Computed values

AlAs3Ga2InSb (Pm) by HSE (remark: doubtful: it includes the strain energy of another functional's geometry) → mixing energy relative to AlInGa2Sb4 and AlInGa2As4 in the Pm structure 4.018 meV/atom
α-Ga2O3(0001) surface, film thickness 9.1 Å by SevenNet-l3i5 (machine-learned potential) → γ_surf 0.85 J/m2
Cd2SeTe (P3m1), (11-20) surface, 11.1 Å film by GGA-PBEsol → calculated band gap 1.27 eV
AsIn2P(11-20) surface (P3m1), film thickness 6.3 Å by HSE06@PBE → valence band maximum below the vacuum level 5.70 eV
Ge2Sb2Te5(010) surface (Cm), film thickness 12.2 Å by MACE-MPA-0 (machine-learned potential) → γ_surf 0.07 J/m2
rhombohedral In2O3 by PET-MAD-S 1.6+D3(BJ) (machine-learned potential) → mean atomic volume 12.6 A^3/atom [measured: volume 12.61 Å³/atom (diffraction)]
C3Ta2Zr(001) surface (Immm), film thickness 19.3 Å by optB86b-vdW (remark: doubtful: it includes the strain energy of another functional's geometry) → γ_surf 4.04 J/m2
Ge2O8SiZr (Pmmm) by GGA-PBE → enthalpy of formation -2.12 eV/atom
ZrNiSi2 (Pmn21), (100) surface, 9.6 Å film by MACE-MPA-0 (machine-learned potential) → γ_surf 1.57 J/m2
zinc-blende CdTe(110) surface (F-43m), film thickness 9.4 Å by r²SCAN+D4 → valence band maximum below the vacuum level 5.55 eV [measured: ionisation energy 5.78 eV ((110) face, photothreshold)]
HfMgO5Ti(001) surface (C2/m), film thickness 10.1 Å by GGA-PBEsol → nearest-neighbor distance averaged over all atoms 1.923 Å, distance between the top and bottom atomic planes of the slab 9.338 Å, closest atom–atom distance 1.847 Å
alpha-cristobalite SiO2 (P41212), Ga substituting for Si, 1 in 8 by LDA → net spin magnetization integrated over the cell 1 Bohr magnetons, maximum spin magnetic moment on a single atom 0.156 Bohr magnetons